Simulation summary

Within DFT-PBE, tetragonal molybdenum(IV) oxide (-1% uniaxial strain along [110]) is found to have a net moment of 0.67 μB/atom.
Within DFT-PBEsol, AlInO3 [R-3] is found to have a volume of 10.6 Å³/atom.
ordered W0.75Mo0.25Se2 [Pmm2] was studied in optB88-vdW (remark: doubtful), where its mean electron mass equals 0.77 m_e.
Pd2CoNiSn2Si2 [Pm] was studied in DFT-PBEsol, where its density equals 8.287 g/cm³, its mean distance to the nearest neighbour equals 2.384 Å, its lattice constant a equals 5.619 Å, its lattice constant b equals 3.522 Å, its lattice constant c equals 6.319 Å and its β of the conventional cell equals 91.27 °.
Within PBE+U, KFeVF6 [Imma] is found to have a net moment of 0.00 μB/atom.
CrCuSeTe [P3m1] (+0.8% uniaxial strain along [0001]) was studied in DFT-PBEsol (remark: doubtful), where its uniaxial stress, positive in tension equals 0.254 GPa.
Within rigid-ion Morse (force field), BaSrZr2O6 [P4/mmm] is found to have a bulk modulus of 181 GPa.
Within PET-OMat-S (machine-learned potential), RuSnS4 [Cmmm] is found to have a lowest optical phonon at the zone centre (negative if imaginary) of -185.2 cm⁻¹.
Within HSEsol, Mn2BiCl [P4mm] is found to have a net moment of 0.00 μB/atom.
Within PBEsol0, Hf3TiO8 [P4/mmm] is found to have a calculated smallest direct gap of 3.641 eV.
Li13Sn5 [P-3m1] (at 9 GPa) was studied in DFT (r2SCAN), where its lattice constant a equals 4.375 Å, its lattice constant c equals 16.04 Å, its density equals 4.271 g/cm³, its mean distance to the nearest neighbour equals 2.617 Å, its shortest distance from Li to its first shell of neighbours equals 2.584 Å and its longest distance from Li to its first shell of neighbours equals 3.205 Å. When Li13Sn5 (P-3m1) at ambient pressure is measured, a = 4.7, c = 17.12 Å (diffraction) and the density is 3.46 g/cm³.
Within HSE06@PBE, GeSi2O6 [C2] (+0.8% biaxial strain in the (100) plane) is found to have a calculated band gap of 6.67 eV.